Simulation summary

Ru3Ba4O10 (Cmce) was studied in RPBE, where its bulk modulus K equals 85 GPa. When it is measured, the bulk modulus is 113.3 GPa (X-ray diffraction to 5.4 GPa). Within PET-OMAD, Reuss's bound at 300 K, on a structure that the potential relaxed and DFT didn't, rock-salt zirconium carbide (Fm-3m) is found to have a bulk modulus K of 221 GPa. Experimentally, it has a bulk modulus of 223.1 GPa (rock salt, single crystal, from stiffness constants). Within r²SCANh, A-lanthanum oxide is found to have a bulk modulus K of 124 GPa. As measured, it has a bulk modulus of 113 GPa (powder, high-pressure equation of state). rock-salt lead telluride (Fm-3m) was studied in r²SCAN+rVV10, where its bulk modulus K equals 45 GPa. Measurements on PbTe (Fm-3m) find a bulk modulus of 39.76 GPa (NaCl-type, 298 K, adiabatic). Within HSE06+D3, zinc-blende ZnSe is found to have a bulk modulus K of 69 GPa. Experiment gives it a bulk modulus of 62.4 GPa (zincblende). YLF (LiYF4) (I41/a) was studied in rev-vdW-DF2, where its bulk modulus K equals 83 GPa. When it is measured, the bulk modulus is 81 GPa. Within DFT-PBEsol, γ'-molybdenum monocarbide (P63/mmc) is found to have a bulk modulus K of 358 GPa. rock-salt CsF (Fm-3m) was studied in SCAN, where its bulk modulus K equals 28 GPa. Experiment gives it a bulk modulus of 25 GPa. Within PBE0, Reuss's bound, as under hydrostatic pressure, lithium azide (LiN3) (C2/m) is found to have a bulk modulus K of 29 GPa. Experiment gives LiN3 (C2/m) a bulk modulus of 19.1 GPa (equation of state). rhodochrosite (MnCO3) (R-3c) was studied in LAK, where its bulk modulus K equals 113 GPa. Measurements on it find a bulk modulus of 114 GPa (rhodochrosite, 300 K). calcium hydroxide (Ca(OH)2) (P-3m1) was studied in MS2, where its bulk modulus K equals 35 GPa. In experiments on it, the bulk modulus is 32.4 GPa (trigonal portlandite (brucite group), single crystal, Brillouin spectroscopy). Within BLYP, rutile TiO2 (P42/mnm) is found to have a bulk modulus K of 195 GPa. As measured, it has a bulk modulus of 206 GPa (rutile). A15 V3Si (Pm-3n) was studied in DFT (LDA), where its bulk modulus K equals 224 GPa. When V3Si (Pm-3n) is measured, the bulk modulus is 171 GPa (300 K). Within r²SCAN0, B2 NiAl (Pm-3m) is found to have a bulk modulus K of 185 GPa. When NiAl (Pm-3m) is measured, the bulk modulus is 166 GPa. Within r²SCAN0, zinc-blende gallium antimonide (F-43m) is found to have a bulk modulus K of 59 GPa. Experiment gives GaSb (F-43m) a bulk modulus of 57 GPa. Bi2MnTe4 (R-3m) was studied in DFT-PBE, where its bulk modulus K equals 14 GPa. barium zinc fluoride (BaZnF4) (Cmc21) was studied in r²SCAN, Reuss's bound, as under hydrostatic pressure, where its bulk modulus K equals 58 GPa. Within B3LYP, zinc-blende cadmium telluride (F-43m) is found to have a bulk modulus K of 34 GPa. Measurements on CdTe (F-43m) find a bulk modulus of 42.9 GPa. Within rVV10, paraelectric SbSI (Pnma) is found to have a bulk modulus K of 22 GPa. Within RPBE, inverse spinel magnesium indium sulfide (Imma) is found to have a bulk modulus K of 60 GPa. calcium metagermanate perovskite (Pnma) was studied in vdW-DF3-opt2, where its bulk modulus K equals 177 GPa. Experimentally, it has a bulk modulus of 194 GPa (GdFeO3-type perovskite, isothermal, from high-pressure compression). Within BEEF-vdW, Mo2BC (Cmcm) is found to have a bulk modulus K of 313 GPa. C15 Al2Ca was studied in SCAN, where its bulk modulus K equals 60 GPa. Experimentally, it has a bulk modulus of 47 GPa. Within BEEF-vdW, potassium tetracyanomercurate (K2Hg(CN)4) (Fd-3m) is found to have a bulk modulus K of 16 GPa.